| crystal | symmetry | case | experiment | theory | remark | result |
|---|---|---|---|---|---|---|
| Li$_{3}$NbS$_{2}$Se$_{2}$ | Cmm2 | (100) plane strained biaxially by +0.8% | - | SCAN | - | calculated band gap 2.77 eV |
| CdMg$_{4}$S$_{2}$Se$_{3}$ | I-4m2 | - | - | PBEsol+D3(BJ) | - | single-crystal elastic constant C33 59.81 GPa; single-crystal elastic constant C44 22.63 GPa; Poisson's ratio (Hill) 0.375; longitudinal wave speed c$_{L}$ in a polycrystal 4.665 km/s; polycrystalline transverse sound velocity 2.084 km/s; Debye temperature derived from elastic moduli 239.8 K |
| CsSnSbBr$_{6}$ | P312 | - | - | PBEsol | - | K$_{0}$ 10 GPa |
| Pt2Cu4Al | R3m | - | - | PET-OMat-S (machine-learned potential) | - | single-crystal elastic constant C44 37.93 GPa; Poisson's ratio (Hill) 0.352; longitudinal wave speed c$_{L}$ in a polycrystal 4.377 km/s; polycrystalline transverse sound velocity 2.094 km/s; Debye temperature derived from elastic moduli 293.9 K |
| Na$_{4}$Li$_{4}$HfTiO$_{8}$ | P-1 | - | - | r²SCAN | - | atomic volume 11.3 Å3/atom |
| Tb2O3 | P-3m1 | +1% biaxial strain in the (0001) plane | unstrained Tb2O3 (cubic, Ia-3): density = 7.81 g/cm³ | PBEsol | - | lattice parameter along the a axis 3.705 angstrom; c 5.696 angstrom; ρ 8.971 g/cm^3; mean nearest-neighbour distance 2.289 angstrom; minimum first-shell distance around Tb 2.222 angstrom; d$_{max}$ from Tb to its first coordination shell 2.557 angstrom |
| Ti$_{2}$Rh | I4/mmm | under uniaxial strain of +3% in the [001] direction | - | r²SCAN | - | atomic volume 15.4 Å3/atom |
| Ge2N2O | Imm2 | +2% biaxial strain in the (100) plane | - | MACE-MPA-0 (machine-learned potential) | - | E$_{strain}$ 5.552 meV per atom; average of the two in-plane principal stresses (tension taken as positive) 3.003 GPa |
| ReV₂S₆ | Cm, no. 8 | uniaxial strain ε = -0.75% along [010] | - | r2SCAN+rVV10 | - | atomic volume 17.0 Å3/atom |
| SrCa$_{2}$Ga$_{4}$ | Immm | - | - | SevenNet-0 (machine-learned potential) | - | K$_{0}$ 36 GPa |
| TaRu | P4/mmm | under uniaxial strain of -1.5% in the [001] direction | unstrained TaRu (P4/mmm): volume = 15.37 Å³/atom (diffraction) | PBEsol | - | atomic volume 15.4 Å3/atom |
| FeNiAl$_{2}$ | P4/mmm | - | - | GAM | - | softest optical mode frequency at q = 0 (negative if unstable) 207.6 cm⁻¹ |
| Sr$_{3}$Zn | P4/mmm | ε$_{biax}$ = +3% in the (001) plane, all other strains zero | - | AM05 | - | mean density of states in a window of roughly ±0.2 eV centred on E$_{F}$ 1.032 states/eV per atom; Fermi-surface average of v$_{F}$ 3.231 10⁵ m/s |
| titanium dioxide | P6$_{3}$/mmc | pressurized to 4 GPa | TiO2 (anatase, I41/amd) at ambient pressure: band gap = 3.18 eV | PBEsol | - | calculated band gap 3.47 eV |
| chalcopyrite ZnSiAs2 | I-42d | -1.2% biaxial strain in the (110) plane | - | r²SCAN | - | atomic volume 21.1 Å3/atom |
| tantalum nitride | P6$_{3}$mc | - | - | PET-MAD-S 1.6 (machine-learned potential) | - | relative energy E$_{rel}$ vs. the WC-type polymorph 416.2 meV per atom |
| Li2CaAsP | Fmm2 | I4mm order | - | PBEsol | doubtful: it relaxed to a cell whose proportions differ from the given one's by over 8% | mean density of states in a window of roughly ±0.4 eV centred on E$_{F}$ 0.200 states/eV per atom |
| HfV$_{3}$In$_{2}$C$_{2}$ | P3m1 | - | - | PET-OMAD-S (machine-learned potential) | - | atomic volume 14.0 Å3/atom |
| potassium hexafluoroaluminate | I4/m | - | - | HSE06 | - | ρ 2.718 g/cm^3; mean nearest-neighbour distance 2.074 angstrom; lattice parameter along the a axis 6.016 angstrom; c 8.720 angstrom; mean radius of the first coordination shell around the potassium site 2.794 angstrom |
| AuNi₂CrN | #123 | - | - | r²SCAN | not the ground state; doubtful | formation energy per atom -0.18 eV/atom |
| Cu3Au-type Pt$_{3}$Sn | - | +2% [111] uniaxial strain, lateral dimensions fixed | - | PBEsol | - | calculated band gap 0.00 eV |
| SnHg$_{5}$S$_{6}$ | P2/m | - | - | mBEEF | - | mean density of states in a window of roughly ±0.4 eV centred on E$_{F}$ 0.191 states/eV per atom |
| BiGa$_{2}$AlN$_{4}$ | Fmm2 | - | - | optB88-vdW | doubtful: it includes the strain energy of another functional's geometry | configurational energy (I-4 ordering taken as zero) -6.173 meV per atom |
| K$_{2}$ZrI$_{4}$Br$_{2}$ | I4/m | - | - | PBEsol | - | softest optical mode frequency at q = 0 (negative if unstable) -29.11 cm⁻¹; orientationally averaged electronic relative permittivity ε$_{r}$,∞ 4.372; directionally averaged long-wavelength refractive index 2.091 |
| Cr$_{5}$Ir | P4/mmm | - | - | r²SCAN | doubtful | magnetization M 0.43 Bohr magnetons per atom |
| SnGeBi$_{4}$Te$_{8}$ | Cm | under uniaxial strain of +3% in the [010] direction | - | vdW-DF-C09 | - | atomic volume 32.9 Å3/atom |
| MnFe | P4/nmm | - | - | MEAM (force field) | - | atomic volume 12.0 Å3/atom |
| tungsten | Pm-3n | under uniaxial strain of -1% in the [110] direction | - | r²SCAN | - | E$_{strain}$ 1.745 meV per atom; uniaxial stress (tension positive) -3.395 GPa |
| Sr$_{2}$TeCl$_{2}$ | R-3m | in the unit cell of Sr$_{2}$TeBr$_{2}$ | - | HSE06+D3 | - | calculated band gap 3.83 eV |
| CaIrAl4Si2 | P4/mmm | +3.6% shear strain between [100] and [001] | - | optB88-vdW | - | mean density of states in a window of roughly ±0.2 eV centred on E$_{F}$ 0.205 states/eV per atom; E$_{strain}$ 3.776 meV per atom; shearing stress 1.813 GPa |
| Nb$_{4}$CO$_{2}$N | P4/mmm | - | - | MACE-MPA-0 (machine-learned potential) | doubtful: it relaxed to a cell whose proportions differ from the given one's by over 8% | formation energy per atom -1.17 eV/atom |
| Pd$_{7}$AlGe$_{2}$ | I4/mmm | - | - | PBEsol | - | atomic volume 15.3 Å3/atom |